Computed values

Experimentally, Al (Fm-3m) at ambient pressure has a volume of 16.41 Å³/atom (diffraction). We ran OFR2 on bcc Al (at 2.5 GPa) and found that its V/N is 16 A^3/atom. We ran DFT-PBEsol on Sr<sub>5</sub>La [P4/mmm] and found that its V/N is 48 A^3/atom. When Ti<sub>5</sub>Mo<sub>4</sub>Fe [P4/mmm] is calculated with DFT (r2SCAN), the V/N is 15 A^3/atom. In the lab, unstrained CdO (Fm-3m) shows a volume of 12.94 Å³/atom (diffraction). When CdO [Fm-3m] (-0.8% (001) biaxial strain) is calculated with DFT-PBEsol, the V/N is 13 A^3/atom. When Rb<sub>3</sub>SF [Pm-3m] is calculated with SevenNet-l3i5 (machine-learned potential), the V/N is 31 A^3/atom. When Cu<sub>3</sub>AgIn<sub>5</sub> [I-4m2] is calculated with PET-OMAD-S (machine-learned potential), the V/N is 20 A^3/atom. When Ti<sub>5</sub>Ru<sub>6</sub> [Immm] (+1% (100) biaxial strain) is calculated with PET-OMAD-S (machine-learned potential), the V/N is 15 A^3/atom. When Ni<sub>2</sub>CuAuTe<sub>8</sub> [C2/m] is calculated with rev-vdW-DF2, the V/N is 24 A^3/atom.